DFT results

We ran revPBE+D3 on LiYF4 (yttrium lithium fluoride) in I4_1/a, no. 88 and found that its highest vibrational frequency at Γ including longitudinal-transverse optical splitting is 566 cm^-1.
We ran PBE0 on C15 ZrMo2 and found that its a is 7.564 Å. In the lab, ZrMo2 (Fd-3m) shows a = 7.581 Å (MgCu2 type).
When perovskite potassium cobalt trifluoride in Pm-3m, no. 221 is calculated with HSE06 (remark: without LO-TO splitting), the highest-frequency Γ mode without LO–TO splitting is 411 cm^-1. When it is measured, the highest zone-centre phonon is 422.9 cm⁻¹ (infrared reflectivity fit).
We ran r2SCAN+D3 on Ag8GeS6 in Pna21 and found that its a is 15.071 Å, its lattice parameter b is 7.398 Å and its unit cell dimension c is 10.519 Å. In experiments on it, a = 15.149, b = 7.476, c = 10.589 Å (diffraction, on the paper's own axes).
We ran r²SCAN on alpha-potassium hydrogen difluoride and found that its highest vibrational frequency at Γ including longitudinal-transverse optical splitting is 1697 cm^-1.
When CaMgSi in Pnma is calculated with revTPSS, the longitudinal sound speed is 6.92 km s⁻¹, the shear sound velocity is 4.33 km s⁻¹ and the Debye temperature is 500 K.
We ran PBE on ThOSe (thorium oxyselenide) in P4/nmm, no. 129 and found that its formation energy from the elements is -2.90 eV/atom.
When Sr5Nb4O15 in P-3c1, no. 165 is calculated with HSEsol, the computed E_g^dir is 4.51 eV. Experiment gives it a band gap of 4.04 eV (powder, diffuse reflectance onset).